Within r²SCAN, Sc$_3$RhZn (space group Cmcm) is found to have a shear modulus of 37.8 GPa, a modulus of elasticity in tension of 99.0 GPa, a negative ratio of transverse to axial strain of 0.31, a crystal density of 5.29 g/cm^3, an inverse volume compressibility of 86.2 GPa and a universal anisotropy factor A$_U$ of 0.34.

Within r²SCAN, La$_3$Rh$_2$AgIn$_3$ (space group P-62m) is found to have a shear modulus of 28.3 GPa, a modulus of elasticity in tension of 76.1 GPa, a negative ratio of transverse to axial strain of 0.34, a crystal density of 8.27 g/cm^3, an inverse volume compressibility of 80.6 GPa and a universal anisotropy factor A$_U$ of 0.43.

Within r²SCAN, Co$_{24}$Pt$_5$ (space group I-43m) is found to have a shear modulus of 67.8 GPa, a modulus of elasticity in tension of 185 GPa, a negative ratio of transverse to axial strain of 0.36, a crystal density of 11.8 g/cm^3, an inverse volume compressibility of 223 GPa and a universal anisotropy factor A$_U$ of 0.62.

La$_2$AgGa (space group P4/mmm) was studied in r²SCAN, where its shear modulus equals 22.8 GPa, its modulus of elasticity in tension equals 60.1 GPa, its negative ratio of transverse to axial strain equals 0.32, its crystal density equals 6.94 g/cm^3, its inverse volume compressibility equals 54.2 GPa and its universal anisotropy factor A$_U$ equals 0.41.

Within r²SCAN, Ti$_3$Mn$_2$In (space group P4/mmm) is found to have a shear modulus of 74.0 GPa, a modulus of elasticity in tension of 191 GPa, a negative ratio of transverse to axial strain of 0.29, a crystal density of 6.79 g/cm^3, an inverse volume compressibility of 151 GPa and a universal anisotropy factor A$_U$ of 0.36.

Ca$_5$Sb$_2$As$_2$ (space group Cmce) was studied in r2SCAN+rVV10, where its shear modulus equals 23.7 GPa, its modulus of elasticity in tension equals 61.1 GPa, its negative ratio of transverse to axial strain equals 0.29, its crystal density equals 3.99 g/cm^3, its inverse volume compressibility equals 47.8 GPa and its universal anisotropy factor A$_U$ equals 1.3.

Sr$_2$Bi$_2$S$_5$ (space group P-3m1) was studied in r2SCAN+rVV10, where its shear modulus equals 24.5 GPa, its modulus of elasticity in tension equals 61.2 GPa, its negative ratio of transverse to axial strain equals 0.25, its crystal density equals 5.22 g/cm^3, its inverse volume compressibility equals 37.9 GPa and its universal anisotropy factor A$_U$ equals 1.2.

Ca$_3$P (space group P2$_1$/m) was studied in r2SCAN+rVV10, where its shear modulus equals 16.6 GPa, its modulus of elasticity in tension equals 41.3 GPa, its negative ratio of transverse to axial strain equals 0.24, its crystal density equals 1.92 g/cm^3, its inverse volume compressibility equals 26.1 GPa and its universal anisotropy factor A$_U$ equals 1.0.

Within r2SCAN+U, Ni$_2$CoV$_2$O$_8$ (space group Cmce) is found to have a shear modulus of 67.6 GPa, a modulus of elasticity in tension of 174 GPa, a negative ratio of transverse to axial strain of 0.29, a crystal density of 4.80 g/cm^3, an inverse volume compressibility of 138 GPa and a universal anisotropy factor A$_U$ of 0.03.

Within r²SCAN, CaCuAu$_4$Zn$_2$ (space group R-3m) is found to have a shear modulus of 22.9 GPa, a modulus of elasticity in tension of 62.8 GPa, a negative ratio of transverse to axial strain of 0.37, a crystal density of 11.7 g/cm^3, an inverse volume compressibility of 74.3 GPa and a universal anisotropy factor A$_U$ of 3.3.

Within r²SCAN, Sr$_2$NiRuZn$_6$ (space group R-3m) is found to have a shear modulus of 25.8 GPa, a modulus of elasticity in tension of 68.6 GPa, a negative ratio of transverse to axial strain of 0.33, a crystal density of 5.98 g/cm^3, an inverse volume compressibility of 67.5 GPa and a universal anisotropy factor A$_U$ of 3.9.

In experiments on Mn2Mo3O8 (P63mc), the density is 5.75 g/cm³ (pycnometry). Within r2SCAN+U, Mn$_2$Mo$_3$O$_8$ (space group P6$_3$mc) is found to have a shear modulus of 63.6 GPa, a modulus of elasticity in tension of 170 GPa, a negative ratio of transverse to axial strain of 0.34, a crystal density of 5.82 g/cm^3, an inverse volume compressibility of 170 GPa and a universal anisotropy factor A$_U$ of 0.90.

ZrRhCu4 (space group F-43m) was studied in r²SCAN, where its shear modulus equals 68.6 GPa, its modulus of elasticity in tension equals 183 GPa, its negative ratio of transverse to axial strain equals 0.33, its crystal density equals 9.37 g/cm^3, its inverse volume compressibility equals 180 GPa and its universal anisotropy factor A$_U$ equals 0.06.

Sr$_3$BiO$_6$ (space group P2$_1$/c) was studied in r²SCAN, where its shear modulus equals 34.7 GPa, its modulus of elasticity in tension equals 92.7 GPa, its negative ratio of transverse to axial strain equals 0.33, its crystal density equals 5.86 g/cm^3, its inverse volume compressibility equals 92.4 GPa and its universal anisotropy factor A$_U$ equals 0.40.

Within r²SCAN, CaRhCu$_4$ (space group F-43m) is found to have a shear modulus of 49.1 GPa, a modulus of elasticity in tension of 130 GPa, a negative ratio of transverse to axial strain of 0.32, a crystal density of 7.81 g/cm^3, an inverse volume compressibility of 123 GPa and a universal anisotropy factor A$_U$ of 0.05.

Ca$_3$Pd$_2$Al$_9$ (space group Immm) was studied in r²SCAN, where its shear modulus equals 53.1 GPa, its modulus of elasticity in tension equals 128 GPa, its negative ratio of transverse to axial strain equals 0.21, its crystal density equals 3.54 g/cm^3, its inverse volume compressibility equals 72.8 GPa and its universal anisotropy factor A$_U$ equals 0.10.

SrMg$_2$Al$_2$N$_4$ (space group Cm) was studied in r²SCAN, where its shear modulus equals 90.1 GPa, its modulus of elasticity in tension equals 222 GPa, its negative ratio of transverse to axial strain equals 0.23, its crystal density equals 3.69 g/cm^3, its inverse volume compressibility equals 138 GPa and its universal anisotropy factor A$_U$ equals 0.14.

Within r2SCAN+rVV10, Ba$_2$PtAgN (space group P4/mmm) is found to have a shear modulus of 29.7 GPa, a modulus of elasticity in tension of 77.1 GPa, a negative ratio of transverse to axial strain of 0.30, a crystal density of 7.76 g/cm^3, an inverse volume compressibility of 57.7 GPa and a universal anisotropy factor A$_U$ of 1.9.

Within r2SCAN+rVV10, Hg$_3$(BO$_3$)$_2$ (space group R-3c) is found to have a shear modulus of 19.7 GPa, a modulus of elasticity in tension of 52.4 GPa, a negative ratio of transverse to axial strain of 0.33, a crystal density of 8.19 g/cm^3, an inverse volume compressibility of 36.5 GPa and a universal anisotropy factor A$_U$ of 4.4.

In experiments on B6O (R-3m), the shear modulus is 204 GPa (isotropic average), the Young's modulus is 484 GPa (polycrystal, 99% dense, pulse-echo ultrasound), the density is 2.65 g/cm³ (B4C type, powder, calculated from cell for B12O2, X-ray density) and the bulk modulus is 228 GPa. Within r²SCAN, B$_6$O (space group R-3m) is found to have a shear modulus of 220 GPa, a modulus of elasticity in tension of 504 GPa, a negative ratio of transverse to axial strain of 0.15, a crystal density of 2.62 g/cm^3, an inverse volume compressibility of 234 GPa and a universal anisotropy factor A$_U$ of 0.20.

Within r²SCAN, Pt$_2$B (space group P2$_1$/c) is found to have a shear modulus of 51.7 GPa, a modulus of elasticity in tension of 145 GPa, a negative ratio of transverse to axial strain of 0.40, a crystal density of 17.1 g/cm^3, an inverse volume compressibility of 243 GPa and a universal anisotropy factor A$_U$ of 7.8.

Within r²SCAN, Rh$_5$Ir$_4$ (space group I4/mmm) is found to have a shear modulus of 196 GPa, a modulus of elasticity in tension of 489 GPa, a negative ratio of transverse to axial strain of 0.25, a crystal density of 17 g/cm^3, an inverse volume compressibility of 324 GPa and a universal anisotropy factor A$_U$ of 0.19.

HfRuSi (space group P-62m) was studied in r²SCAN, where its shear modulus equals 116 GPa, its modulus of elasticity in tension equals 295 GPa, its negative ratio of transverse to axial strain equals 0.27, its crystal density equals 11 g/cm^3, its inverse volume compressibility equals 214 GPa and its universal anisotropy factor A$_U$ equals 0.20.

Within r²SCAN, YScZn$_2$ (space group P4/mmm) is found to have a shear modulus of 43.9 GPa, a modulus of elasticity in tension of 110 GPa, a negative ratio of transverse to axial strain of 0.25, a crystal density of 5.37 g/cm^3, an inverse volume compressibility of 73.8 GPa and a universal anisotropy factor A$_U$ of 0.72.

Pt4Cu3Zn (space group I4/mmm) was studied in r²SCAN, where its shear modulus equals 68.7 GPa, its modulus of elasticity in tension equals 186 GPa, its negative ratio of transverse to axial strain equals 0.35, its crystal density equals 15.8 g/cm^3, its inverse volume compressibility equals 209 GPa and its universal anisotropy factor A$_U$ equals 1.3.

Within r²SCAN, Sr$_2$Au (space group Pnnm) is found to have a shear modulus of 10.8 GPa, a modulus of elasticity in tension of 28.0 GPa, a negative ratio of transverse to axial strain of 0.29, a crystal density of 4.95 g/cm^3, an inverse volume compressibility of 22.4 GPa and a universal anisotropy factor A$_U$ of 0.43.

La$_2$PS (space group P4/mmm) was studied in r2SCAN+rVV10, where its shear modulus equals 48.4 GPa, its modulus of elasticity in tension equals 122 GPa, its negative ratio of transverse to axial strain equals 0.26, its crystal density equals 5.36 g/cm^3, its inverse volume compressibility equals 83.5 GPa and its universal anisotropy factor A$_U$ equals 1.2.

SrMg$_4$Au$_2$ (space group P4$_2$/mnm) was studied in r²SCAN, where its shear modulus equals 24.1 GPa, its modulus of elasticity in tension equals 62.8 GPa, its negative ratio of transverse to axial strain equals 0.31, its crystal density equals 6.01 g/cm^3, its inverse volume compressibility equals 53.2 GPa and its universal anisotropy factor A$_U$ equals 0.94.

NbRh4Pt4 (space group I4/mmm) was studied in r²SCAN, where its shear modulus equals 133 GPa, its modulus of elasticity in tension equals 345 GPa, its negative ratio of transverse to axial strain equals 0.29, its crystal density equals 16.1 g/cm^3, its inverse volume compressibility equals 275 GPa and its universal anisotropy factor A$_U$ equals 0.34.

Within r2SCAN+U, BaEu2NiO5 (space group Immm) is found to have a shear modulus of 65.4 GPa, a modulus of elasticity in tension of 169 GPa, a negative ratio of transverse to axial strain of 0.29, a crystal density of 7.53 g/cm^3, an inverse volume compressibility of 133 GPa and a universal anisotropy factor A$_U$ of 0.61.

Bi$_2$FeIrO$_8$ (space group Cmmm) was studied in r2SCAN+U, where its shear modulus equals 68.5 GPa, its modulus of elasticity in tension equals 178 GPa, its negative ratio of transverse to axial strain equals 0.30, its crystal density equals 8.65 g/cm^3, its inverse volume compressibility equals 141 GPa and its universal anisotropy factor A$_U$ equals 2.1.

MnNi6Al5 (space group Cmmm) was studied in r²SCAN, where its shear modulus equals 75.5 GPa, its modulus of elasticity in tension equals 197 GPa, its negative ratio of transverse to axial strain equals 0.31, its crystal density equals 6.34 g/cm^3, its inverse volume compressibility equals 172 GPa and its universal anisotropy factor A$_U$ equals 3.1.